First-principles data

compound	space group	case	method	remark	result	measured
monoclinic PdPtBi2O8	P2/m	-	DFT (r2SCAN)	-	density of states within about 0.4 eV of the Fermi level 0.330 states/eV per atom	-
monoclinic NaTiSe4	P2_1/c	+2% (010) biaxial strain	DFT-PBEsol	-	energy relative to the unstrained cell 3.192 meV/atom; mean in-plane stress, positive in tension 1.066 GPa	-
CsGaSe2	Immm	at 8 GPa	revTPSS	-	median energy of the optical transitions 5.880 eV	-
cubic Mg3Ni3P4	P-43m	-	MACE-MPA-0 (machine-learned potential)	-	lowest optical phonon at the zone centre (negative if imaginary) 89.05 cm⁻¹	-
orthorhombic PSF3	Pmn2_1	-	SevenNet-0+D3(BJ) (machine-learned potential)	doubtful: it relaxed to a cell whose proportions differ from the given one's by over 8%	lowest optical phonon at the zone centre (negative if imaginary) 50.49 cm⁻¹	-
rhombohedral Mn2Fe3Pt3	R-3m	-	PBEsol+DMFT	not the ground state	largest lasting moment of a d shell in the paramagnet 3.413 μB; largest instantaneous moment of a d shell 3.611 μB	-
tetragonal GdPdSn2	P4/nmm	-	PET-OMat-S (machine-learned potential)	-	energy of formation -0.68 eV/atom	-
tetragonal Li3SbO4	I4/mmm	-	WC	-	energy of formation -1.81 eV/atom	-
tetragonal Cu2MgGeSe4	I-4	-	SG4	-	volume 22.2 Å³/atom	-
monoclinic CH6N4O4	P2_1/c	at p = 6 GPa	r2SCAN+D4	-	mean electron mass 3.41 m_e	-
scheelite CaWO4	-	uniaxial strain ε = -3% along [001]	DFT (r2SCAN)	-	volume 12.9 Å³/atom	unstrained CaWO4 (I41/a): volume 13.04 Å³/atom (298 K, diffraction)
monoclinic Cu2In2S3Te	C2	-	DFT-PBEsol	-	energy of formation -0.43 eV/atom	-
tetragonal SrPdNiBiSb	P4/nmm	-	SG4	-	calculated band gap 0.00 eV	-
orthorhombic BaCu3O4	Cmmm	uniaxial strain ∥ [100]: -2.25%, transverse dimensions constant	hybrid DFT (HSE06)	doubtful	largest spin moment on one atom 0.643 μB	-
tetragonal SrPbTe2	P4/mmm	in the CaPbTe2 lattice	DFT (r2SCAN)	-	bulk modulus 51 GPa	-
alpha-Ti3C2Si	-	at p = 1.5 GPa	hybrid DFT (HSE06)	-	calculated band gap 0.00 eV	Ti3C2Si (P63/mmc) at ambient pressure: band gap 0 eV (a metal, no gap)